Simulation summary

According to r²SCAN, ZrIrGe (Pnma, no. 62) has a volume per atom of 16.8 Å³ per atom.
At the r²SCAN level, Y₂W₂O₇ (I4₁md, no. 109) (no spin) shows a volume per atom of 11.9 Å³ per atom.
Measurements on Sr(C3HO4N4)2·4H2O (C2/c) find a volume of 10.32 Å³/atom (296 K, diffraction). At the r2SCAN+rVV10 level, Sr(C₃HO₄N₄)₂·4H₂O (C2/c, no. 15) shows a volume per atom of 9.7 Å³ per atom.
At the r2SCAN+rVV10 level, Zr₅CuPb₃ (P6₃/mcm, no. 193) shows a volume per atom of 21.6 Å³ per atom.
At the r2SCAN+rVV10 level, VAs (P6₃/mmc, no. 194) shows a volume per atom of 16.1 Å³ per atom.
At the r²SCAN level, TbPt₂In (P6₃/mmc, no. 194) shows a volume per atom of 20.2 Å³ per atom.
According to r²SCAN, ZrCuGa (P6₃/mmc, no. 194) has a volume per atom of 16.5 Å³ per atom.
At the r²SCAN level, ErPt₇ (Fm3̄m, no. 225) shows a volume per atom of 16.1 Å³ per atom.
Measurements on CoGa3 (P42/mnm) find a volume of 15.64 Å³/atom (diffraction). At the r²SCAN level, CoGa3 (P42/mnm) shows a volume per atom of 15.3 Å³ per atom.
According to HSE06+D3, Bi₃AsTe₆ (R3m, no. 160) has a volume per atom of 30.6 Å³ per atom.
At the r²SCAN level, NbNi₆Te₂ (I4mm, no. 107) shows a volume per atom of 14.8 Å³ per atom.
According to r²SCAN, YRu (Pm3̄m, no. 221) (no spin) has a volume per atom of 19.5 Å³ per atom.
At the r²SCAN level, ScAgGe (P6₃/mmc, no. 194) (no spin) shows a volume per atom of 18.4 Å³ per atom.
At the r²SCAN level, Cd₂ZnSe₃ (Cmc2₁, no. 36) shows a volume per atom of 26.7 Å³ per atom.
In the lab, K3Cr(O2)4 (I-42m) shows a volume of 14.14 Å³/atom (173 K, diffraction). According to HSE, K3Cr(O2)4 (I-42m) has a volume per atom of 14.6 Å³ per atom.
As measured, Mg4Ir7As6 (Im-3m) has a volume of 15.53 Å³/atom (diffraction). At the r²SCAN level, Mg₄Ir₇As₆ (Im3̄m, no. 229) shows a volume per atom of 15.7 Å³ per atom.
According to r2SCAN+rVV10, Au₂Sb₃ (R3̄m, no. 166) has a volume per atom of 23.9 Å³ per atom.
In the lab, CaBe2Ge2 (P4/nmm) shows a volume of 16.03 Å³/atom (diffraction). According to r²SCAN, CaBe₂Ge₂ (P4/nmm, no. 129) has a volume per atom of 15.8 Å³ per atom.
At the r²SCAN level, Ti₅MoN₆ (P3̄m1, no. 164) shows a volume per atom of 9.6 Å³ per atom.
At the r2SCAN+U level, Cu₈FeAl₁₅O₃₂ (C2/m, no. 12) shows a volume per atom of 9.4 Å³ per atom.
According to r²SCAN, Ac3Ag3Bi4 (I-43d) has a volume per atom of 30.2 Å³ per atom.
According to HSE06+D3, NSF3 (Pnma) has a volume per atom of 15.6 Å³ per atom.
At the r²SCAN level, Pd2Au7 (P-31m) shows a volume per atom of 16.9 Å³ per atom.
According to PBE0, CaTi₂F₁₀ (P2₁/m, no. 11) has a volume per atom of 15.8 Å³ per atom.